Calculated properties

RbTe2Y in No. 194 by r²SCAN → formation enthalpy -1.66 eV per atom
sulvanite-type Cu3Se4V by r2SCAN+rVV10 → κ_lat along the a axis at room temperature from the phonon Boltzmann equation in r2SCAN 7.80 W m⁻¹ K⁻¹, phonon thermal conductivity along b at room temperature from r²SCAN Boltzmann transport calculations 7.80 W m⁻¹ K⁻¹, c-axis κ_lat at room temperature from first-principles Boltzmann transport (r²SCAN) 7.80 W m⁻¹ K⁻¹, κ-weighted median phonon MFP (r2SCAN, BTE, 300 K) 130.3 nm, isotope-pure κph at room temperature, averaged over directions (BTE, r2SCAN) 7.98 W m⁻¹ K⁻¹, four-phonon contribution to the total scattering rate of heat-carrying phonons at room temperature (BTE, r2SCAN) 13.0 % [experiment: thermal conductivity 4.27 W/(m K) (295 K, laser flash), thermal conductivity 7.07 W/(m K) (polycrystal, 99% dense, 323 K, less the electrons' part, laser flash with Dulong-Petit heat capacity)]
CaRuSi in P4/nmm by anisotropic Eliashberg theory in r2SCAN → anisotropic Eliashberg Tc with the r2SCAN functional (incl. SOC correction, if any) 0.0 K
Tl7Pb5 in Pmm2 by r²SCAN → atomic volume 30.7 Å³ per atom
KZnScTe3 in Cmcm, (130) surface by r²SCAN → surface energy per unit area 0.29 J m⁻²
Gd2MgO4 in No. 62 by HSE06 → computed band-gap energy 4.59 eV
double perovskite CaO6Sr2Te by r²SCAN → atomic volume 13.9 Å³ per atom [experiment: volume 13.91 Å³/atom (diffraction)]
Pd3Rb2S4 in No. 69 by r2SCAN+rVV10 → atomic volume 24.1 Å³ per atom